DFT results

[r2SCAN] Pd8Au2Te(51-1) surface [C2/m]: E_vac − E_F = 5.07 eV
[the study of a defect (r2SCAN, along one configuration coordinate)] Li8TaNb7O24 [R3], Hf atom occupying a Nb lattice site (Hf_{Nb}): full width at half maximum of the defect emission at 300 K = 0.71 eV, Huang-Rhys factor of the defect = 23.8
[r2SCAN+rVV10] defect chalcopyrite HgAl2Se4: mean atomic volume = 25.5 A^3/atom [experiment: volume 24.99 Å³/atom (diffraction)]
[r2SCAN+rVV10] NiTiTe2 [Cmce]: mean atomic volume = 22.7 A^3/atom
[r2SCAN] W3Re(100) surface [Pm-3n]: E_vac − E_F = 4.68 eV
[r2SCAN] Hg3(BO3)(PO4) [Pna2_1]: D_calc = 7.70 g/cm³, decomposition energy ΔE_d (compound minus competing phases) = 34 meV/atom, cohesive energy = 4.02 eV atom⁻¹
[r2SCAN] La4ScN4 [I4/m] (remark: the magnetic order is undecided): site magnetic moment (max.) = 0.02 μ_B, net magnetization = 0.04 T, magnitude of the spin polarization at the Fermi level = 23 %
[optB86b-vdW] Ta5Se2 [I4/mmm]: exfoliation energy (E_exf) = 33.7 meV/Å^2
[r2SCAN] Lu2H3 [P42/mcm]: mean atomic volume = 12.6 A^3/atom
[r2SCAN] V6MnSi [Pm-3], (210) surface: E_vac − E_F = 3.97 eV
[r2SCAN] Cd(C5H3O2N2)(N3) [P2_1/c]: heat of formation = -0.13 eV atom⁻¹
[r2SCAN] LiTiSi2O6 pyroxene: G = 62 GPa, E-modulus = 159 GPa
[r2SCAN] CoGaGe2 [Cmcm], Bi in dilute solid solution: solution energy of Bi = 1.63 eV, E_sol(Bi) at the solubility limit = 1.63 eV, change in crystal volume on incorporating a single bismuth impurity = 15.7 Å^3
[r2SCAN] gadolinium gallium garnet (Gd3Ga5O12), Zn interstitial defect (Zn_{i}): insertion voltage for a single Zn atom = -2.38 V, ΔV on adding one Zn atom = 23.9 Å^3, change in total magnetization of the cell upon insertion of one Zn atom = 0.00 μ_B
[PBEsol] Ti3B4 [Immm]: mean atomic volume = 9.5 A^3/atom
[the study of a defect (r2SCAN, against HSE06's band edges)] InGa3O6 [P-1], interstitial In: E_f(defect) at E_F = (E_V + E_C)/2 for the most favorable chemical potentials = 0.02 eV, interstitial formation energy at mid-gap (elemental reference) = 0.01 eV
[r2SCAN+rVV10] La2FeC [Immm]: D_calc = 5.65 g/cm³, decomposition energy ΔE_d (compound minus competing phases) = 24 meV/atom, cohesive energy = 5.41 eV atom⁻¹, electronic density of states at the Fermi level N(E_F) = 0.56 per eV per atom
[r2SCAN] Ca16NiSi7O32 [P1]: net magnetization = 0.04 Bohr magnetons per atom
[r2SCAN] BaMg11Ag [C2/m]: mean atomic volume = 24.5 A^3/atom
[r2SCAN+rVV10] GeSb2Te4 [R3m]: sliding energy barrier = 2.80 meV/Å^2, energy barrier for interlayer sliding at the more resistant gap if two exist = 2.80 meV/Å^2
[r2SCAN] CdBeS2 [Pna21], neutral S vacancy, S-rich: defect formation enthalpy ΔH_f = 3.24 eV
[r2SCAN] Ta2TeS3 [Imm2]: heat of formation = -1.00 eV atom⁻¹
[r2SCAN] CaZnBi2(116) surface [I4/mmm]: specific surface energy = 0.43 J/m2
[HSE06] NiGeF6 [R-3]: computed energy gap = 6.38 eV
[r2SCAN] MnCoGa [I4mm]: heat of formation = -0.26 eV atom⁻¹
[a constant relaxation time in r2SCAN with spin-orbit coupling] TlAlTe2 [I4/mcm], temperature: 300, doping: 20: Seebeck coefficient at 300 K and an electron concentration of 10²⁰ cm⁻³ in the constant relaxation time approximation = -76 μV/K, Seebeck coefficient at 300 K and a hole concentration of 10²⁰ cm⁻³ in the constant relaxation time approximation = 146 μV/K
[band alignment (HSE06, as a correction to r2SCAN)] TlAgV2O6(100) surface [C2/c], against: SiC: HSE06 minimum band offset with respect to cubic SiC = -0.03 eV
[r2SCAN] Zr4AsTe5 [C2/m]: net magnetization = 0.00 Bohr magnetons per atom
[the study of a defect (r2SCAN+rVV10, against HSE06's band edges)] 4H-tin disulfide [P6_3mc], Rh atom occupying a Sn lattice site (Rh_{Sn}): E_f(defect) at E_F = (E_V + E_C)/2 for the most favorable chemical potentials = 0.38 eV
[the study of adsorption in HSE06 (starting from r2SCAN's structures)] Sr2La2O5(110) surface [Cmcm]: DFT-HSE06 adsorption energy of atomic fluorine = 0.324 eV
[HSE06] Nd2MnGaO6 [P2_1/c]: heat of formation = -2.75 eV atom⁻¹
[r2SCANh] Ca7MgNb16O32 [Cm]: mean atomic volume = 12.3 A^3/atom